Tl3VS4 (I-43m)
functional: BLYP
V/N: 31 A^3/atom
experimental value: volume = 26.41 Å³/atom (diffraction)

Ba₂YInTe₅ (Cmc2₁)
functional: DFT-LDA
V/N: 34 A^3/atom
experimental value: volume = 35.49 Å³/atom (153 K, diffraction)

NaYbP2S6 (P-1)
functional: optB88-vdW
V/N: 22 A^3/atom

erbium disilicide (ErSi₂) (P6/mmm)
functional: r2SCAN+D3
V/N: 18 A^3/atom

Ag3CuS2 (I41/amd)
functional: LAK
V/N: 21 A^3/atom
experimental value: volume = 18.41 Å³/atom (diffraction)

Lu₅Si₃ (P6₃/mcm)
functional: SCAN
V/N: 22 A^3/atom
experimental value: volume = 22.35 Å³/atom (diffraction)

terbium diboride (TbB₂) (P6/mmm)
functional: LAK
V/N: 12 A^3/atom
experimental value: volume = 12.20 Å³/atom (diffraction)

yttrium chloride (YCl₃) (C2/m)
functional: MS2
V/N: 33 A^3/atom
experimental value: volume = 31.05 Å³/atom (diffraction)

SrHI₃O₉ (P2₁/c)
functional: PBE0
V/N: 15 A^3/atom

osmium dioxide (OsO₂) (P4₂/mnm)
functional: optB88-vdW
V/N: 11 A^3/atom
experimental value: volume = 10.75 Å³/atom (diffraction)

K₃SmGa₃B₁₂S₁₂I (P6₃22)
functional: r2SCAN+D4
V/N: 21 A^3/atom
experimental value: volume = 21.05 Å³/atom (293 K, diffraction)

β-iron selenide (P4/nmm)
functional: r2SCAN+D3
V/N: 21 A^3/atom
experimental value: volume = 19.65 Å³/atom (293 K, diffraction)